Computed values

2H-SnS2 (space group P-3m1), -2.4% biaxial strain in the (0001) plane | GW (G₀W₀@PBE) | calculated bandgap 2.18 eV [measured: unstrained SnS2 (P-3m1): band gap 2.28 eV (single crystal, XPS and inverse photoemission)]